Computed values

compound	space group	system	functional	result	experimental value
HT-clinoenstatite magnesium metasilicate	-	-	DFT-PBE	volume 11.2 A^3/atom	MgSiO3 (Pbca): volume 10.39 Å³/atom (diffraction)
BN (boron nitride)	P-6m2, hexagonal	-	r2SCAN+rVV10	lowest zone-center optical phonon frequency (negative if imaginary) 55.03 cm^-1	-
DyCr4Al8	I4/mmm, tetragonal	-	DFT-PBE	formation enthalpy -0.21 eV/atom	-
GaAl2PAs2	P3m1, trigonal	+1% isotropic strain within the (0001) plane	DFT-PBEsol	unit-cell parameter a 4.001 Å; cell length c 9.657 Å; volumetric mass density 3.777 g/cc; avg. NN distance r_NN 2.418 Å; distance from phosphorus to the closest atom in its first coordination shell 2.366 Å; maximum distance from P to its first-shell neighbors 2.419 Å	-